Calculated properties

cubic Laves phase NbCo2, substitutional W on the Nb site, 1-in-8 replacement by SCAN => density of electronic states g(E) within roughly 0.4 eV on either side of the Fermi level 1.424 states/eV per atom
Heusler FeCo2Ge, substitutional Sb on the Ge site, 1-in-8 replacement by PBEsol (remark: doubtful) => degree of spin polarisation around E_F -67.11 %
Cd2TiO4 (P4322, tetragonal) by MACE-MPA-0 (machine-learned potential) => V/N 13.5 Å3/atom
RaAg2SnS4 (I222) by HSE06 => calculated widest band gap in the vicinity of the Fermi level 1.520 eV, calculated HOMO-LUMO gap 1.520 eV
RhAl3 (P42/mnm), neutral Rh-on-Al antisite (8-fold site), 32-atom cell, Rh-rich by MS0 (remark: doubtful: it includes the strain energy of another functional's geometry) => energy of formation -0.96 eV
ThFe2Ge2 (I4/mmm, tetragonal), substitutional Si on the Ge site, 1-in-10 replacement by OFR2 => density of electronic states g(E) within roughly 0.4 eV on either side of the Fermi level 0.739 states/eV per atom
Cd2SnGeAs4 (I-42m) by r²SCAN => density of electronic states g(E) within roughly 0.4 eV on either side of the Fermi level 0.119 states/eV per atom
VRh (P4/mmm), Ru substituting for V, 1 in 16 by LDA => density of electronic states g(E) within roughly 0.4 eV on either side of the Fermi level 1.065 states/eV per atom, total spin magnetic moment of the cell 0.002 Bohr magnetons, maximum local spin moment 0.000 Bohr magnetons
ScCoGa3 (Pm-3m), neutral Sc-on-Ga antisite (14-fold site), 30-atom cell by r²SCAN-L => density of electronic states g(E) within roughly 0.4 eV on either side of the Fermi level 0.574 states/eV per atom
V4W3Cr (P4/mmm), (110) surface, 6.4 Å film by WC => workfunction 4.55 eV
cubic CsVF3, neutral H interstitial, 30-atom host supercell, chemical potentials taken from the elemental phases by r²SCAN => energy of formation 2.20 eV
MgRh4In3 (I4/mmm, tetragonal) by PBEsol => density of electronic states g(E) within roughly 0.4 eV on either side of the Fermi level 0.269 states/eV per atom
KCd2Zn2As3 (R-3m) by HSE12 => calculated VBM–CBM gap 0.76 eV
MnFeNiGa (F-43m), (110) surface, 8.0 Å film by HISS (remark: doubtful: it includes the strain energy of another functional's geometry) => surface formation energy 0.42 J m⁻²
Ti4GaC2Se (P-6m2), Nb substituting for Ti (site 2 of 2), 1 in 16 by r²SCAN => density of electronic states g(E) within roughly 0.4 eV on either side of the Fermi level 0.321 states/eV per atom
Hf3S3Se2Te, neutral S-on-Se antisite (site 1 of 2) in a sheet, 27-atom cell, from the pure elements by HSE06 => energy of formation -0.32 eV
YCu3P2 (C2/m, monoclinic), (001) slab, d_slab = 19.0 Å by HSE06 => workfunction 2.44 eV
MgCu5 (C2/m, monoclinic), (110) slab, d_slab = 10.0 Å by r²SCAN+rVV10 => density of electronic states g(E) within roughly 0.2 eV on either side of the Fermi level 0.335 states/eV per atom
Ti4O5 (I4/m, tetragonal), substitutional Ta on the Ti site, dopant: Ta, 6.25% by HSE06 => density of electronic states g(E) within roughly 0.4 eV on either side of the Fermi level 0.234 states/eV per atom
KHClI (Pm), Ba substituting for K, 1 in 8 by BEEF-vdW (remark: doubtful: the moment doesn't fit the electron count, so bands are partly filled on this k-mesh) => total spin magnetic moment of the cell 0.749 Bohr magnetons, maximum local spin moment 0.066 Bohr magnetons
BiS2 (C2/m, monoclinic) by r²SCAN+D3(BJ) => V/N 24.0 Å3/atom
NbVAl2 (P4/mmm, tetragonal) by LDA => heat of formation -0.25 eV per atom
Sc6RuCo (I4/mmm, tetragonal) by r²SCAN => density of electronic states g(E) within roughly 0.4 eV on either side of the Fermi level 0.752 states/eV per atom, degree of spin polarisation around E_F 48.15 %, maximum local spin moment 1.210 Bohr magnetons
Fe4PtNi, (110) thin film, approximately 8 Å thick, indexed in the ordered unit cell, with Cu on the outermost Fe sites by PBEsol+DMFT => long-time d-shell moment in the paramagnet (maximum over sites) 2.441 Bohr magnetons, largest instantaneous d-shell magnetic moment 2.703 Bohr magnetons
BaTiAsPO8 (P3) by PBEsol => directional harmonic mean hole mass ⟨1/m_h*⟩⁻¹ 2.916 m0, median of the energy distribution of optical transitions 7.886 eV, mixing enthalpy with respect to P-3 BaTiAs2O8 and P-3 BaTiP2O8 4.309 meV/atom
Cu11Sb3 (Pm, monoclinic) by r²SCAN-L => density of electronic states g(E) within roughly 0.4 eV on either side of the Fermi level 0.240 states/eV per atom
Mg2ZrIr3 (Cmmm, orthorhombic), (010) slab, d_slab = 13.4 Å by r²SCAN => density of electronic states g(E) within roughly 0.2 eV on either side of the Fermi level 0.478 states/eV per atom
TaNi2Al3 (P4/mmm, tetragonal), neutral Ni vacancy, 24-atom host supercell, chemical potentials taken from the elemental phases by SevenNet-0 (machine-learned potential) => energy of formation 1.19 eV
UPtAl (P-62m) by LDA => density of electronic states g(E) within roughly 0.2 eV on either side of the Fermi level 1.834 states/eV per atom, degree of spin polarisation around E_F 68.86 %, maximum local spin moment 1.672 Bohr magnetons [observed: ordered moment = 1.16 μB (for U, 2 K, polarized neutron diffraction)]
Cu3AsSe4 (I-42m), Sc substituting for Cu (site 1 of 2), 1 in 12 by TM => density of electronic states g(E) within roughly 0.4 eV on either side of the Fermi level 0.399 states/eV per atom
NbReS4 (P-1, triclinic), two-dimensional crystal, 1-layer by LDA => workfunction 6.05 eV
RbAlPH (P63mc, hexagonal), substitutional Si on the P site, 1-in-18 replacement by LDA => total spin magnetic moment of the cell 1 Bohr magnetons, maximum local spin moment 0.763 Bohr magnetons